Computed values

Task: estimate the RPBE result for Na7Co2O6 in C2/c.
Answer: lattice constant a 15.155 Å, lattice constant b 5.924 Å, lattice constant c 10.721 Å and cell angle β 104.63 degrees

Q: What does rVV10 give for tetragonal lanthanum oxytelluride in I4/mmm?
A: The volume is 22.9 Å³/atom.
Experiment gives it a volume of 22.26 Å³/atom (diffraction).

Task: estimate the HSE06 result for inverse spinel magnesium ferrite in Imma (on the r2SCAN structure) (remark: on the structure from r²SCAN, of the electrons alone, at long wavelengths).
Answer: refractive index 2.17 and birefringence 0.0732
In the lab, MgFe2O4 (spinel, Fd-3m) shows a refractive index of 2.38 (at 589 nm).

Task: estimate the PBE0 result for orthorhombic Cu$_{2}$S$_{4}$SnTl$_{2}$ in Ibam (on the r2SCAN structure).
Answer: calculated band gap 1.70 eV
Experimentally, it has a band gap of 1.4 eV (powder).

Q: What does r2SCAN+D4 give for α-potassium nitrate?
A: The static dielectric constant is 4.1.
As measured, it has a static permittivity of 5 (293 K).

Q: What does PBEsol+U give for monoclinic B$_{2}$BaCuO$_{5}$ in C2 (remark: on the crystal relaxed again in that)?
A: The static dielectric constant is 8.3.
In experiments on it, the static permittivity is 7.3 (ceramic, microwave frequency).

Task: estimate the r2SCANh result for CsCuS6 in P-1 (on the r2SCAN+rVV10 structure).
Answer: calculated least direct gap 1.83 eV
As measured, it has a band gap of 2.2 eV.

Q: What does revPBE+D3 give for hP12-tungsten diboride?
A: The lattice constant a is 2.980 Å and the lattice constant c is 13.938 Å.
As measured, it has a = 2.983, c = 13.879 Å (hexagonal).

Task: estimate the LDA result for Heusler MnNi$_{2}$Sn in Fm$\bar{3}$m.
Answer: spin moment of Ni 0.22 μB and spin moment of Mn 3.23 μB

Task: estimate the r2SCANh result for orthorhombic H$_{3}$O$_{6}$RbSe$_{2}$ in P2$_{1}$2$_{1}$2$_{1}$.
Answer: formation energy -1.09 eV/atom

Q: What does r2SCAN+rVV10 give for orthorhombic antimony selenoiodide in Pnma?
A: The formation energy is -0.37 eV/atom.
Experiment gives it a formation enthalpy of -77.31 kJ/mol, or -0.2671 eV/atom (powder, 298 K, electromotive force).

Q: What does HSEsol give for cubic Al$_{2}$Mn$_{3}$O$_{12}$Si$_{3}$ in Ia$\bar{3}$d?
A: The isotropic shear modulus is 96.1 GPa, the isotropic Young's modulus is 246 GPa, the isotropic Poisson's ratio is 0.279, the elastic constant C11 is 318 GPa, the elastic constant C12 is 119 GPa and the elastic constant C13 is 119 GPa.
In experiments on it, the shear modulus is 96.3 GPa (spessartite, garnet, single crystal, 298 K, 95 mol% spessartite), the Poisson's ratio is 0.274 (garnet, 298 K, Hill average from single-crystal constants, resonance), the C11 is 310 GPa (295 K, Brillouin scattering) and the C12 is 113.5 GPa (spessartite, garnet, single crystal, 298 K, 95 mol% spessartite).

Task: estimate the optB86b-vdW result for C15 GdPt$_{2}$.
Answer: volume 18.8 Å³/atom
In the lab, it shows a volume of 18.54 Å³/atom (diffraction).

Q: What does G0W0@PBE give for tetragonal Ga$_{4}$GePb$_{4}$S$_{12}$ in P$\bar{4}$2$_{1}$c (on the r2SCAN structure)?
A: The calculated least direct gap is 3.37 eV.
In experiments on it, the band gap is 2.35 eV (optical spectrum).

Task: estimate the rev-vdW-DF2 result for tetragonal Nd$_{10}$OSe$_{14}$ in I4$_{1}$/acd.
Answer: lattice constant a 15.644 Å and lattice constant c 20.681 Å
As measured, Nd10OSe14 (I41/acd) has a = 15.598, c = 20.629 Å (293 K, diffraction).

Q: What does r2SCAN give for cubic potassium tantalum oxide in Pm$\bar{3}$m?
A: The formation energy is -2.93 eV/atom.
Measurements on it find a formation enthalpy of -1408 kJ/mol, or -2.919 eV/atom (perovskite, powder, calorimetry).